{"formula": "ordered Cd0.2Zn0.8Se0.8S0.2", "sg": "Imm2", "xc": "r²SCAN", "(∂Eg/∂T)_V at 300 K [meV/K]": -0.37, "fixed-lattice el-ph contribution to ΔEg(ZPR) [meV]": -69, "electron-phonon renormalization of the band gap at 300 K (fixed lattice) [meV]": -152}
{"formula": "ordered Ge0.125Si0.875", "sg": "P-43m", "xc": "r²SCAN", "(∂Eg/∂T)_V at 300 K [meV/K]": -0.22, "fixed-lattice el-ph contribution to ΔEg(ZPR) [meV]": -57, "electron-phonon renormalization of the band gap at 300 K (fixed lattice) [meV]": -95}
{"formula": "chalcopyrite BeP2Sn", "xc": "r²SCAN", "(∂Eg/∂T)_V at 300 K [meV/K]": -0.28, "fixed-lattice el-ph contribution to ΔEg(ZPR) [meV]": -78, "electron-phonon renormalization of the band gap at 300 K (fixed lattice) [meV]": -129}
{"formula": "ordered Mg0.5Hg0.5SiP2", "sg": "I-4", "xc": "r²SCAN", "(∂Eg/∂T)_V at 300 K [meV/K]": -0.41, "fixed-lattice el-ph contribution to ΔEg(ZPR) [meV]": -89, "electron-phonon renormalization of the band gap at 300 K (fixed lattice) [meV]": -169}
{"formula": "wurtzite SeZn", "sg": "P6_3mc", "lab value": "SeZn (F-43m): electronic permittivity = 6.2", "xc": "r²SCAN", "temperature coefficient of the band gap at 300 K [meV/K]": -0.48, "ΔEg(ZPR) [meV]": -79, "total bandgap shift (zero-point + thermal) at 300 K [meV]": -182, "change in band gap from 0 to 300 K [meV]": -103, "average electronic contribution to the dielectric constant": 6.30}
{"formula": "CuAu-ordered In0.5Ga0.5P", "xc": "r²SCAN", "(∂Eg/∂T)_V at 300 K [meV/K]": -0.28, "fixed-lattice el-ph contribution to ΔEg(ZPR) [meV]": -50, "electron-phonon renormalization of the band gap at 300 K (fixed lattice) [meV]": -110}
{"formula": "CaO4Y2", "sg": "Fd-3m", "xc": "r²SCAN", "slope of Eg(T) at 300 K from lattice expansion alone [meV/K]": -0.11, "zero-point lattice expansion (ZPLE) contribution to the band gap ZPR [meV]": -3, "lattice-expansion term of the band-gap renormalisation at 300 K [meV]": -5}
{"formula": "BiSiTe3", "sg": "P-31m", "xc": "r²SCAN", "(∂Eg/∂T)_V at 300 K [meV/K]": -0.37, "fixed-lattice el-ph contribution to ΔEg(ZPR) [meV]": -46, "electron-phonon renormalization of the band gap at 300 K (fixed lattice) [meV]": -135}
{"formula": "ZnAs2", "sg": "P21/c", "xc": "r²SCAN", "temperature coefficient of the band gap at 300 K [meV/K]": -0.27, "ΔEg(ZPR) [meV]": -41, "total bandgap shift (zero-point + thermal) at 300 K [meV]": -97, "change in band gap from 0 to 300 K [meV]": -56, "average electronic contribution to the dielectric constant": 11.40}
{"formula": "LaNa3Nd2Te6", "sg": "C2/m", "xc": "r²SCAN", "remark": "4f levels left out", "(∂Eg/∂T)_V at 300 K [meV/K]": -0.36, "fixed-lattice el-ph contribution to ΔEg(ZPR) [meV]": -75, "electron-phonon renormalization of the band gap at 300 K (fixed lattice) [meV]": -151}
{"formula": "ordered Sc0.125Ga0.875N", "sg": "Cm", "xc": "r²SCAN", "slope of Eg(T) at 300 K from lattice expansion alone [meV/K]": -0.09, "zero-point lattice expansion (ZPLE) contribution to the band gap ZPR [meV]": -53, "lattice-expansion term of the band-gap renormalisation at 300 K [meV]": -64}
{"formula": "ordered Ba0.5Ca0.5Ga2O4", "sg": "Imm2", "xc": "r²SCAN", "(∂Eg/∂T)_V at 300 K [meV/K]": -1.10, "fixed-lattice el-ph contribution to ΔEg(ZPR) [meV]": -471, "electron-phonon renormalization of the band gap at 300 K (fixed lattice) [meV]": -678}
{"formula": "takedaite (B2Ca3O6)", "xc": "r²SCAN", "(∂Eg/∂T)_V at 300 K [meV/K]": -0.93, "fixed-lattice el-ph contribution to ΔEg(ZPR) [meV]": -638, "electron-phonon renormalization of the band gap at 300 K (fixed lattice) [meV]": -784}
{"formula": "AgAlS4Zn2", "sg": "I-42m", "xc": "r²SCAN", "(∂Eg/∂T)_V at 300 K [meV/K]": -0.40, "fixed-lattice el-ph contribution to ΔEg(ZPR) [meV]": -120, "electron-phonon renormalization of the band gap at 300 K (fixed lattice) [meV]": -189}
{"formula": "InO6Y3", "sg": "R-3", "xc": "r²SCAN", "slope of Eg(T) at 300 K from lattice expansion alone [meV/K]": -0.12, "zero-point lattice expansion (ZPLE) contribution to the band gap ZPR [meV]": -37, "lattice-expansion term of the band-gap renormalisation at 300 K [meV]": -55}
{"formula": "Hf(AsO4)F", "sg": "C2/m", "xc": "r²SCAN", "temperature coefficient of the band gap at 300 K [meV/K]": -1.85, "ΔEg(ZPR) [meV]": -981, "total bandgap shift (zero-point + thermal) at 300 K [meV]": -1311, "change in band gap from 0 to 300 K [meV]": -330, "average electronic contribution to the dielectric constant": 3.40}
{"formula": "Fe2TiSi", "sg": "Fm-3m", "xc": "r²SCAN", "slope of Eg(T) at 300 K from lattice expansion alone [meV/K]": -0.02, "zero-point lattice expansion (ZPLE) contribution to the band gap ZPR [meV]": -6, "lattice-expansion term of the band-gap renormalisation at 300 K [meV]": -10}
{"formula": "delafossite CuO2Y", "sg": "R-3m", "xc": "r²SCAN", "(∂Eg/∂T)_V at 300 K [meV/K]": -0.60, "fixed-lattice el-ph contribution to ΔEg(ZPR) [meV]": -295, "electron-phonon renormalization of the band gap at 300 K (fixed lattice) [meV]": -414}
{"formula": "SnS2", "sg": "Fd-3m", "xc": "r²SCAN", "slope of Eg(T) at 300 K from lattice expansion alone [meV/K]": 0.03, "zero-point lattice expansion (ZPLE) contribution to the band gap ZPR [meV]": 6, "lattice-expansion term of the band-gap renormalisation at 300 K [meV]": 10}
{"formula": "S3Sr", "sg": "P-42_1m", "xc": "r²SCAN", "(∂Eg/∂T)_V at 300 K [meV/K]": -0.85, "fixed-lattice el-ph contribution to ΔEg(ZPR) [meV]": -202, "electron-phonon renormalization of the band gap at 300 K (fixed lattice) [meV]": -373}
{"formula": "BeSiP2", "sg": "I-42d", "xc": "r²SCAN", "temperature coefficient of the band gap at 300 K [meV/K]": -0.23, "ΔEg(ZPR) [meV]": -76, "total bandgap shift (zero-point + thermal) at 300 K [meV]": -115, "change in band gap from 0 to 300 K [meV]": -39, "average electronic contribution to the dielectric constant": 8.70}
{"formula": "BaAuSeF", "sg": "Cmme", "xc": "r²SCAN", "slope of Eg(T) at 300 K from lattice expansion alone [meV/K]": 0.08, "zero-point lattice expansion (ZPLE) contribution to the band gap ZPR [meV]": 2, "lattice-expansion term of the band-gap renormalisation at 300 K [meV]": 22}
{"formula": "Ge", "xc": "r²SCAN", "temperature coefficient of the band gap at 300 K [meV/K]": -0.36, "ΔEg(ZPR) [meV]": -64, "total bandgap shift (zero-point + thermal) at 300 K [meV]": -132, "change in band gap from 0 to 300 K [meV]": -68, "mean phonon frequency [meV]": 24}
{"formula": "O6SbSrTa", "sg": "P-31c", "xc": "r²SCAN", "temperature coefficient of the band gap at 300 K [meV/K]": -0.92, "ΔEg(ZPR) [meV]": -615, "total bandgap shift (zero-point + thermal) at 300 K [meV]": -776, "change in band gap from 0 to 300 K [meV]": -161, "average electronic contribution to the dielectric constant": 3.60}
{"formula": "AuP", "sg": "Imma", "xc": "r²SCAN", "(∂Eg/∂T)_V at 300 K [meV/K]": -0.53, "fixed-lattice el-ph contribution to ΔEg(ZPR) [meV]": -55, "electron-phonon renormalization of the band gap at 300 K (fixed lattice) [meV]": -180}
{"formula": "LiInS2", "sg": "Pna21", "xc": "r²SCAN", "temperature coefficient of the band gap at 300 K [meV/K]": -0.90, "ΔEg(ZPR) [meV]": -191, "total bandgap shift (zero-point + thermal) at 300 K [meV]": -373, "change in band gap from 0 to 300 K [meV]": -182, "average electronic contribution to the dielectric constant": 4.60}
{"formula": "beta-FeSi2", "xc": "r²SCAN", "slope of Eg(T) at 300 K from lattice expansion alone [meV/K]": -0.07, "zero-point lattice expansion (ZPLE) contribution to the band gap ZPR [meV]": -21, "lattice-expansion term of the band-gap renormalisation at 300 K [meV]": -33}
{"formula": "Li7NbO6", "sg": "R3", "xc": "r²SCAN", "slope of Eg(T) at 300 K from lattice expansion alone [meV/K]": -0.07, "zero-point lattice expansion (ZPLE) contribution to the band gap ZPR [meV]": -27, "lattice-expansion term of the band-gap renormalisation at 300 K [meV]": -38}
{"formula": "As2Be", "sg": "C2/c", "xc": "r²SCAN", "(∂Eg/∂T)_V at 300 K [meV/K]": -0.22, "fixed-lattice el-ph contribution to ΔEg(ZPR) [meV]": -57, "electron-phonon renormalization of the band gap at 300 K (fixed lattice) [meV]": -96}
{"formula": "hexagonal diamond Si", "sg": "P63/mmc", "xc": "r²SCAN", "slope of Eg(T) at 300 K from lattice expansion alone [meV/K]": -0.03, "zero-point lattice expansion (ZPLE) contribution to the band gap ZPR [meV]": 5, "lattice-expansion term of the band-gap renormalisation at 300 K [meV]": -3}
{"formula": "wolframite InNbO4", "xc": "r²SCAN", "(∂Eg/∂T)_V at 300 K [meV/K]": -0.63, "fixed-lattice el-ph contribution to ΔEg(ZPR) [meV]": -469, "electron-phonon renormalization of the band gap at 300 K (fixed lattice) [meV]": -566}
{"formula": "scheelite-type BaO4W", "xc": "r²SCAN", "slope of Eg(T) at 300 K from lattice expansion alone [meV/K]": 0.00, "zero-point lattice expansion (ZPLE) contribution to the band gap ZPR [meV]": 0.00, "lattice-expansion term of the band-gap renormalisation at 300 K [meV]": 1}